Simulation summary

Calculations on body-centered cubic Ag₃PO₄ with r²SCAN yield a minimum direct band gap in r2SCAN (starting point of the model) of 0.72 eV.
Calculations on Ag3SbSe4 (Pmn21) with r²SCAN yield a minimum direct band gap in r2SCAN (starting point of the model) of 0.37 eV.
Calculations on monoclinic HgGa₂Te₄ (Pc, monoclinic) with r²SCAN yield a minimum direct band gap in r2SCAN (starting point of the model) of 1.22 eV.
Calculations on tetragonal CsCuZnS₂ (I-4m2, tetragonal) with r²SCAN yield a minimum direct band gap in r2SCAN (starting point of the model) of 1.86 eV.
With r²SCAN, we obtain for orthorhombic TlCl (Cmcm, orthorhombic) a minimum direct band gap in r2SCAN (starting point of the model) of 2.72 eV. Experiment gives TlCl (Pm-3m) a smallest direct gap of 3.42 eV.
With r²SCAN, we obtain for rhombohedral Li₃BaCd₂P₃ (R3m, rhombohedral) a minimum direct band gap in r2SCAN (starting point of the model) of 1.17 eV.
Calculations on monoclinic InGaS₂ (P2₁/m, monoclinic) with r²SCAN yield a minimum direct band gap in r2SCAN (starting point of the model) of 1.58 eV.
Calculations on tetragonal HgBr₂ (I-42d, tetragonal) with r²SCAN yield a minimum direct band gap in r2SCAN (starting point of the model) of 1.91 eV. In experiments on HgBr2 (Cmc21), the band gap is 3.3 eV.
Calculations on RbNa3HF3 (Pm-3m) with r²SCAN yield a minimum direct band gap in r2SCAN (starting point of the model) of 5.50 eV.
With r²SCAN, we obtain for tetragonal CuCd₂AlTe₄ (I-42m, tetragonal) a minimum direct band gap in r2SCAN (starting point of the model) of 1.29 eV.
Calculations on CsCuIn2S4 (I-4m2) with r²SCAN yield a minimum direct band gap in r2SCAN (starting point of the model) of 0.81 eV.
With r²SCAN, we obtain for tetragonal Cs₂LiTl₂Cl₅ (I-4m2, tetragonal) a minimum direct band gap in r2SCAN (starting point of the model) of 3.59 eV.
With r²SCAN, we obtain for tetragonal Ba₂NiTiO₅ (P4/mmm, tetragonal) a minimum direct band gap in r2SCAN (starting point of the model) of 1.12 eV.
Calculations on tetragonal CdZnS₂ (I-42d, tetragonal) with r²SCAN yield a minimum direct band gap in r2SCAN (starting point of the model) of 1.98 eV.
Calculations on hexagonal Hg₃AsSe₄Br (P6₃mc, hexagonal) with r²SCAN yield a minimum direct band gap in r2SCAN (starting point of the model) of 1.74 eV.
With r²SCAN, we obtain for beta-Cu₂HgI₄ (I-42m, tetragonal) a minimum direct band gap in r2SCAN (starting point of the model) of 0.90 eV. As measured, Cu2HgI4 (I-42m) has a band gap of 1.96 eV (film, optical measurement).